DFT results

1. AuBiO₄ (#82): MACE-MPA-0 (machine-learned potential) (remark: doubtful: it relaxed to a cell whose proportions differ from the given one's by over 8%) V/N 17.6 Å³ per atom
2. MgZn8 (I4/mmm): GAM V/N 16.3 Å³ per atom
3. Bi₂S₂Se (#71): PET-OMat-S+D3(BJ) (machine-learned potential) V/N 29.3 Å³ per atom
4. BiCo₂SbZr₂ (#115), superlattice, 1/1 stacking: r2SCAN+SOC V/N 19.1 Å³ per atom
5. titanium arsenide (TiAs) (#194), at 7.5 GPa: r2SCAN-L V/N 16.5 Å³ per atom
6. PTiW (#59): MACE-MPA-0 (machine-learned potential) V/N 15.0 Å³ per atom
7. Al₂AsIn₂P₂Sb (#1): DFT (r2SCAN) V/N 25.6 Å³ per atom
8. silicon (Si) (#206): PET-MAD-S 1.6 (machine-learned potential) V/N 18.4 Å³ per atom [lab value: volume 18.26 Å³/atom (diffraction)]
9. Pt₂Ru (#139): PET-OMAD-S (machine-learned potential) V/N 14.7 Å³ per atom
10. NPSc₂ (#123), at 3 GPa: rVV10 V/N 15.1 Å³ per atom
11. cadmium selenide (CdSe) (#160): r2SCAN+rVV10 V/N 28.5 Å³ per atom [lab value: CdSe (P63mc): volume 28.05 Å³/atom (diffraction)]
12. Zr4InN2S (P-6m2): SevenNet-0 (machine-learned potential) V/N 16.4 Å³ per atom
13. AuCuMgSn (#216): DFT (PBEsol) V/N 17.6 Å³ per atom
14. ordered Mg₀.₂₅Zn₀.₇₅O (#215), -4.5% axial strain in the [001] direction: WC V/N 11.9 Å³ per atom
15. Al₃As₄In₂Sb (#8): MACE-MPA-0 (machine-learned potential) V/N 26.7 Å³ per atom
16. CaCu₂S₄Si (#121): MACE-MPA-0 (machine-learned potential) V/N 20.0 Å³ per atom
17. ordered NbW₀.₅Mo₁.₅ (#35): DFT (r2SCAN) V/N 16.4 Å³ per atom
18. Sr2BN2Br (R-3m): BEEF-vdW V/N 22.6 Å³ per atom
19. Mo4Ag (I4/m): DFT (r2SCAN) V/N 16.0 Å³ per atom
20. CdScY (#107): LAK V/N 27.3 Å³ per atom
21. W4STe7 (P3m1): r2SCAN+rVV10 V/N 24.6 Å³ per atom
22. ScNb4Cu (P4/mmm): r2SCAN+SOC V/N 17.7 Å³ per atom
23. AsBaK (#216): PET-OMat-S+D3(BJ) (machine-learned potential) V/N 38.9 Å³ per atom
24. ordered In₀.₅Ga₀.₅As (#26): DFT (r2SCAN) V/N 25.5 Å³ per atom
25. Ca₂CdP₂ (#156): DFT (PBEsol) V/N 23.4 Å³ per atom [lab value: Ca2CdP2 (Cmc21): volume 23.95 Å³/atom (296 K, diffraction)]
26. NbTiVW (#216), -1.5% biaxial strain parallel to (001): vdW-DF3-opt2 V/N 15.5 Å³ per atom
27. ordered Ga₀.₂₅Al₀.₇₅As (#38): DFT (PBEsol) V/N 22.8 Å³ per atom
28. Si2STe2Se (Cm): rVV10 V/N 31.1 Å³ per atom
29. La₄O₃Se (#221): DFT-LDA V/N 19.4 Å³ per atom
30. dinickel boride (Ni₂B) (#140), -2.4% axial strain in the [001] direction: DFT (r2SCAN) V/N 8.4 Å³ per atom [lab value: unstrained Ni2B (I4/mcm): volume 8.82 Å³/atom (diffraction)]
31. Ni2In3 (P-3m1): DFT-LDA V/N 16.9 Å³ per atom [lab value: volume 17.65 Å³/atom (diffraction)]
32. hydrogen (H) (#139), at 1 GPa: r2SCAN+D3(BJ) (remark: doubtful: two programs disagree under rVV10) V/N 8.6 Å³ per atom